DFT results

HSE06, on the structure from r²SCAN+U predicts that CaCoGe₂O₆ [C2/c, no. 15] has an ε_inf of 3.37. r²SCAN, of the electrons alone, at long wavelengths predicts that CuBC₄N₄ [P4̄3m, no. 215] has a linear birefringence of 0.000 and a refractive index n of 1.767. DFT (r2SCAN) gives Mn₃Ni₉Ga₄ [P4/mmm, no. 123] a shear elastic modulus of 69 GPa and an elastic modulus (E) of 184 GPa. r²SCAN+rVV10 gives BiScS₂ [C2/c, no. 15] a calculated density of 5.41 g cm⁻³, an energy above the convex hull of competing phases of 41 meV per atom, a cohesive energy of 4.65 eV atom⁻¹ and a DOS at E_F of 0.13 per eV per atom. DFT (r2SCAN) predicts that Zr₅Si₄ [P4₁2₁2, no. 92] has a mean interband contribution to Im ε between 800 and 2500 nm of 30.3, an average 700–1350 nm optical absorption per particle volume for a small spherical nanoparticle in water of 5.7 μm² per μm³ and an average 400–700 nm optical absorption per particle volume for a small spherical nanoparticle in water of 13.6 μm² per μm³. Boltzmann equation in r²SCAN+U, with V's mass set to 24.3 predicts that Mg4VO5 [C2/m] (temperature: 300, mass of: V, mass: 24.3) has an average frequency-normalised phonon broadening at 300 K from Boltzmann transport in r2SCAN+U with a modified mass for one element of 0.61 %, a fraction of κ_L due to wave-like tunneling at 300 K from the r2SCAN+U Boltzmann transport equation with one element's atomic mass altered of 2.12 %, a proportion of heat-carrying phonon scattering caused by 4-phonon interactions at 300 K (Peierls-Boltzmann equation, r2SCAN with a Hubbard U correction, one element assigned a different mass) of 8.6 % and a Λ_50 at 300 K (phonon BTE, r2SCAN+U, mass of one element changed) of 39.0 nm. DFT (r2SCAN) gives Gd₂PdAs₂ [P6₃/mmc, no. 194] (remark: the magnetic order is undecided) a magnetic moment of 0.0 μB/atom. DFT (r2SCAN) gives Ho5S7 [C2/m] a minimum plasma energy over polarizations of 0.98 eV, a second-largest principal plasma energy ħω_p as a fraction of the largest of 0.46, a flat-surface solar absorptance of 77 %, a visible light transmittance of a film 10 nm thick of 87 %, a plasmonic quality factor −ε_1/ε_2 at 633 nm of 0.00 and a reflectance R at λ = 633 nm of 14 %. DFT (r2SCAN) predicts that C-type AlP3O9 [Cc] (remark: without LO-TO splitting) has a highest Γ-point phonon frequency of 1358 cm-1. DFT (r2SCAN) predicts that Hf₃Sn [P6₃/mmc, no. 194] has an enthalpy of formation of -0.3 eV atom⁻¹. hybrid DFT (HSE06) predicts that KSbB2O6 [Cc] has a mean atomic volume of 13 A^3/atom. As measured, it has a volume of 12.15 Å³/atom (293 K, diffraction). DFT (r2SCAN) predicts that V2BC [Cmcm] has an enthalpy of formation of -0.7 eV atom⁻¹. DFT (r2SCAN) gives Ag6Pb3ZnFe2S12 [I-4] a phonon mean free path at which the normalized cumulative κ_L reaches 0.5 (BTE with r2SCAN, T = 300 K) of 24.9 nm and a four-phonon scattering fraction for heat-carrying modes at 300 K from the Boltzmann transport equation with r2SCAN of 25.9 %. HSE06 with spin-orbit coupling where it matters, over all directions gives FeSi-type OsSi [P213] a conduction-band effective mass of 1.48 m_e. DFT (PBEsol) predicts that Y₃MgAl [Cmcm, no. 63] (wavelength: 555, thickness: 200) has a CIE b* of 1, a chroma of 1, a flat-surface solar absorptance of 43 %, a visible light transmittance of a film 200 nm thick of 0.00 %, a width of the hyperbolic energy window of 0.00 eV and a polarised reflectance contrast ΔR at 555 nm of 3 points. r²SCAN, harmonic predicts that BaSn3 [P63/mmc] has a maximum phonon energy ħω_max (r²SCAN) of 142 cm-1, a softest cell-doubling zone-boundary phonon in r2SCAN (imaginary frequencies given as negative) of 25 cm-1, a r2SCAN ratio of the top to the bottom of the first phonon gap (1 if gapless) of 1, an RMS displacement of Sn along one axis at 0 K (r2SCAN) of 0.0445 angstrom, a Sn phonon band center from r2SCAN of 85 cm-1 and an average force constant of the Sn atoms from the r2SCAN meta-GGA of 56 N/m. Boltzmann equation in r²SCAN gives ZnWN2 [P63/mmc] a fractional contribution of intermode tunnelling to κ_ph at T = 300 K from the phonon Boltzmann equation in r2SCAN of 1.02 %, an anisotropy factor κ_lat(max)/κ_lat(min) at T = 300 K from the BTE with the r2SCAN meta-GGA of 3.22, a lattice thermal conductivity along the least conductive direction at 300 K (BTE, r2SCAN) of 6.91 W/m-K, an average phonon broadening relative to mode frequency at 300 K from the BTE with the r2SCAN functional of 1.24 % and an average lattice thermal conductivity at 300 K (r2SCAN) of 17.16 W/m-K. DFT (r2SCAN) gives YPd₂In [P6₃/mmc, no. 194] an enthalpy of formation of -0.9 eV atom⁻¹. hybrid DFT (HSE06) predicts that Ge(TeO₃)₂ [P2₁/c, no. 14] has a theoretical E_g (direct) of 5.54 eV, a theoretical E_gap with SO coupling of 5.41 eV, a calculated density of 5.06 g cm⁻³ and an energy above the convex hull of competing phases of -17 meV per atom. DFT (r2SCAN) predicts that the (101̄) Sc₆AsS₅ surface [C2/m, no. 12] has a surface formation energy of 0.7 J/m². r²SCAN+rVV10 predicts that Ba2MnTe3 [Pnma] has a mean atomic volume of 36 A^3/atom. Measurements on it find a volume of 36.36 Å³/atom (diffraction). DD-RSH-CAM with spin-orbit coupling gives CdAlSbS [R3m, no. 160] a theoretical bandgap of 1.0 eV. DFT (r2SCAN) predicts that Ca₅GeSi₂ [I4/mcm, no. 140] has a compression modulus of 43 GPa. r²SCANh predicts that BaSbO₂Cl [Cmcm, no. 63] has a theoretical bandgap of 4.0 eV. DFT (PBEsol) gives ZrFe4Al [F-43m] an average transport spin polarization P (phonon scattering only) of 5 %, a largest phonon-limited transport spin polarisation along any direction of 5 %, a magnitude of the mean phonon-limited current spin polarization of 5 % and an e-ph-limited resistivity at 300 K, minimised over current direction of 17.43 uOhm cm. hybrid DFT (HSE06) gives ScInS3 [R-3] a theoretical E_g (direct) of 2.81 eV. DFT (r2SCAN) predicts that SrSc₂Se₄ [Fd3̄m, no. 227] has an ε_∞ (r2SCAN) of 5.93. r²SCANh, of the electrons alone, at long wavelengths predicts that InGa₃O₆ [Cm, no. 8] has a linear birefringence of 0.057 and a refractive index n of 1.919. r²SCAN+rVV10 predicts that padmaite (BiPdSe) has an enthalpy of formation of -0.4 eV atom⁻¹. DFT (r2SCAN) gives Mn₂CoGe [Imm2, no. 44] a shear elastic modulus of 43 GPa and an elastic modulus (E) of 115 GPa. Boltzmann equation in r²SCAN gives CaSiO₃ [C2/c, no. 15] a r2SCAN coherence fraction κ_C/(κ_P + κ_C) at 300 K of 17.4 %, an anisotropy factor κ_lat(max)/κ_lat(min) at T = 300 K from the BTE with the r2SCAN meta-GGA of 2.19, a lattice thermal conductivity along the least conductive direction at 300 K (BTE, r2SCAN) of 2.58 W/m-K, an average frequency-normalised phonon broadening at 300 K at the r2SCAN level of 2.6 % and an average κ_L at 300 K (BTE, r2SCAN) of 3.78 W/m-K. When CaSiO3 (wollastonite, P-1) is measured, the thermal conductivity is 4.03 W/(m K) (polycrystal, 298 K, mineral aggregate, average over orientations). r²SCAN, from the optical spectrum predicts that MnCo₈ [I4/mmm, no. 139] has an intraband plasma frequency of 6.28 eV.